Simulation summary

BaTa2O6 [Pbam]; PET-OMat-S+D3(BJ) (machine-learned potential); incompressibility: 129 GPa
Ti2Rh [I4/mmm], (001) in-plane biaxial strain of -1.2%; r2SCAN (remark: without LO-TO splitting); ω_max(Γ): 353 cm⁻¹
ZrHfAg [P4/nmm], on the lattice of ZrTaAg; MS2; density of electronic states g(E) within roughly 0.2 eV on either side of the Fermi level: 1.170 states/eV per atom
Mn2P [P4/nmm]; PBEsol (remark: not the ground state; without LO-TO splitting); ω_max(Γ): 462 cm⁻¹
CdHg3ZnSe5 [Imm2], at a pressure of 2 GPa; Stillinger-Weber (force field); atomic volume: 26.0 Å³ per atom
MgTe [F-43m], -1.2% uniaxial strain along [001]; PBEsol on HSE06 bands + SOC; isotropic average of the electron mobility at room temperature: 435.1 cm²/Vs; electron mobility parallel to the applied stress at room temperature: 431.9 cm²/Vs; average μe perpendicular to the stress direction at room temperature: 436.7 cm²/Vs; directionally averaged hole mobility at room temperature: 33.41 cm²/Vs; hole mobility parallel to the applied stress at room temperature: 36.63 cm²/Vs; mean transverse hole mobility μh (⊥ loading axis, T = 300 K): 31.79 cm²/Vs
NbTi2Ru3 [P4/mmm]; revTPSS (remark: doubtful: it includes the strain energy of another functional's geometry); formation energy: -0.59 eV/atom
SiGeC2 [Ama2]; rev-vdW-DF2; density of electronic states g(E) within roughly 0.4 eV on either side of the Fermi level: 0.275 states/eV per atom
CsKAuBi [Ama2]; evGW0@PBEsol; calculated minimum direct band gap: 1.611 eV
SiGe [Fmmm], (001) in-plane biaxial strain of -0.5%; Tersoff (force field) (remark: doubtful: it relaxed to a cell whose proportions differ from the given one's by over 8%); strain-induced change in total energy: 0.537 meV/atom; direction-averaged in-plane stress σip (positive for tension): -0.767 GPa
AlPSSe3 [P1]; PBEsol (remark: without LO-TO splitting); ω_max(Γ): 501 cm⁻¹
LiNaGeF6 [P312]; r2SCAN (remark: without LO-TO splitting); ω_max(Γ): 616 cm⁻¹
Cd3Zn2S4Te [R3m]; PBEsol; c33: 106.1 GPa; c44: 17.19 GPa; νH: 0.347; aggregate compressional wave velocity VP: 4.214 km/s; polycrystalline transverse sound velocity: 2.041 km/s; elastic Debye temperature θD: 236.2 K
Y3InO6 [R3]; HSE06; calculated VBM–CBM gap: 5.28 eV [experiment: Y1.5In0.5O3 (alloy, Ia-3): band gap = 4.7 eV (film, UV-vis transmission)]
InGa2Al3Sb6 [Pmm2]; LDA; atomic volume: 29.0 Å³ per atom
Cu2MnSiSe4 [I-42m]; HSE06; calculated VBM–CBM gap: 1.83 eV
GeSi7 [R3]; vdW-DF3-opt1; density of electronic states g(E) within roughly 0.2 eV on either side of the Fermi level: 0.098 states/eV per atom
Cu2In [C2/c]; PBEsol; atomic volume: 14.5 Å³ per atom
Ba2SbNbO6 [C2/m]; r²SCAN+D3(BJ)-ATM; formation energy: -2.69 eV/atom
4Hb-TaS2 [P63/mmc], -1% biaxial strain in the (0001) plane; HSEsol; density of electronic states g(E) within roughly 0.4 eV on either side of the Fermi level: 0.421 states/eV per atom
ZrTiSnSe6 [P3m1]; HSE06+D3; calculated VBM–CBM gap: 0.71 eV
KAlF2Cl2 [P4/mmm]; r2SCAN; formation energy: -2.84 eV/atom
In2Sb [P63/mmc]; HSE06 (remark: doubtful); density of electronic states g(E) within roughly 0.2 eV on either side of the Fermi level: 0.339 states/eV per atom
Sc2AsPSe8 [P1], fixed Au2AsPSe8 cell; PET-MAD-S 1.6+D3(BJ) (machine-learned potential) (remark: without LO-TO splitting); ω_max(Γ): 443 cm⁻¹